Simulation summary

DFT (PBEsol) run on Hf2V2CN2 (space group Imm2) (remark: without LO-TO splitting) finished: highest Γ-point phonon frequency = 687 cm⁻¹
DFT (r2SCAN) run on stannite HgCu₂GeTe₄ (space group I-42m) finished: heat of formation = -0.15 eV atom⁻¹
LAK run on TiK₃NaS₄ (space group P-43m) (remark: doubtful) finished: hole eff. mass (directional harmonic avg.) = 5.503 mₑ
DFT (LDA) run on MoTiCN (space group P31m) finished: computed energy band gap = 0.00 eV
EV93 run on Be₂BaSb₂ (space group I4/mmm) finished: near-Fermi-level density of states (DOS, window half-width ≈ 0.2 eV) = 0.071 states/eV per atom
DFT (PBEsol) run on In₃Al₅ (space group Amm2) (remark: doubtful: the cell and its end members may not have kept one structure) finished: ΔH_mix from the P63/mmc end members Al and In = 153.9 meV/atom
rigid-ion Morse (force field) run on ilmenite NiTiO3 (space group R-3), +3% uniaxial strain along [1-100] (remark: not the ground state; without LO-TO splitting) finished: highest Γ-point phonon frequency = 795 cm⁻¹; vs expt.: unstrained NiTiO3 (R-3): highest zone-centre phonon 705 cm⁻¹ (powder, Raman spectroscopy)
DFT (PBEsol) run on Ge3Si5 (space group R3m), +1.6% uniaxial strain along [0001] (remark: without LO-TO splitting) finished: highest Γ-point phonon frequency = 483 cm⁻¹
optB88-vdW run on ScSI (space group R-3m) finished: electron effective mass = 2.16 mₑ
DFT (r2SCAN) run on InMnAgTe₃ (space group P1) finished: volume = 33.2 Å^3/atom
DFT (r2SCAN) run on AlFe₃V₂ (space group P4/mmm) finished: near-Fermi-level density of states (DOS, window half-width ≈ 0.4 eV) = 0.585 states/eV per atom, spin polarisation near the Fermi level = 37.93 %, maximum site-projected spin moment = 1.854 μB
rVV10 run on AlInTeS₂ (space group Cm) finished: volume = 27.0 Å^3/atom
hybrid DFT (HSE06) run on HfCs₂Br₆ (space group Fm-3m), keeping the Cs₂HfI₆ lattice finished: computed energy band gap = 4.64 eV
r2SCAN+D3(BJ)-ATM run on ZnLiCsO₂ (space group I-4m2) finished: static dielectric constant = 12.3
DFT (PBEsol) run on cubic perovskite FeSrO₃, uniaxial [001] strain of +3% finished: total magnetic moment per atom = 0.69 μB per atom; vs expt.: unstrained FeSrO3 (Pm-3m): saturation moment per atom 0.7 μB (in a saturating field, 4 K, pulsed-field magnetization along [111])
hybrid DFT (HSE06) run on Cs2CdGeS4 (space group I-4) finished: electron effective mass = 0.43 mₑ
MACE-MPA-0 (machine-learned potential) run on Zr2V3Ir (space group R-3m) finished: K0 = 169 GPa
DFT (PBEsol) run on CaMnCoP2 (space group I-4m2) finished: elastic stiffness c33 = 105.5 GPa, elastic stiffness c44 = 94.35 GPa, Poisson's ratio (Voigt–Reuss–Hill average) = 0.170, polycrystalline longitudinal elastic wave velocity vl = 6.647 km s⁻¹, isotropic aggregate VS = 4.192 km s⁻¹, Debye temperature from elastic constants = 569.8 K
LDA+U run on Cs2CoCl4F2 (space group I4/mmm) finished: total magnetic moment per atom = 0.36 μB per atom
SCAN run on LaCsTe₂ (space group R3m), uniaxial [11-20] strain of +1.2% finished: computed minimum vertical band gap = 2.475 eV
DFT (r2SCAN) run on CuIn4 (space group Pm-3m) finished: free-carrier plasma energy averaged over all directions = 7.234 eV, directionally averaged resistivity–mean free path product = 10.91 10⁻¹⁶ Ω m²
DFT (LDA) run on Ti2VCN2 (space group I4/mmm), on the lattice of Ti2HfCN2 finished: near-Fermi-level density of states (DOS, window half-width ≈ 0.2 eV) = 0.483 states/eV per atom
BEEF-vdW run on CuAl (space group Cmme) (remark: doubtful) finished: near-Fermi-level density of states (DOS, window half-width ≈ 0.2 eV) = 0.268 states/eV per atom
rVV10 run on Ta₃WSe₄Te₄ (space group P3m1) finished: volume = 25.0 Å^3/atom
DFT (PBEsol) run on Cd₄Ca₄SiGe₃ (space group I4mm) finished: K0 = 55 GPa
r2SCAN+SOC run on Rb2NaInI4 (space group P2/m) finished: heat of formation = -1.45 eV atom⁻¹
DFT (r2SCAN) run on Bi₂GaAu₃ (space group I4/mmm) finished: volume = 23.8 Å^3/atom
PET-OMat-S (machine-learned potential) run on SnSi₄ (space group C2/m) finished: volume = 23.0 Å^3/atom
hybrid DFT (HSE06) run on LuY₂LaO₆ (space group P3m1), -1% (0001) biaxial strain finished: volume = 13.9 Å^3/atom
DFT (r2SCAN) run on Cu₄LiRh (space group F-43m) finished: volume = 12.5 Å^3/atom
DFT (r2SCAN) run on Nb₄CP₂N (space group P-3m1) finished: near-Fermi-level density of states (DOS, window half-width ≈ 0.2 eV) = 0.430 states/eV per atom
PET-OMat-S (machine-learned potential) run on HfBaS₃ (space group Cmmm) finished: volume = 25.4 Å^3/atom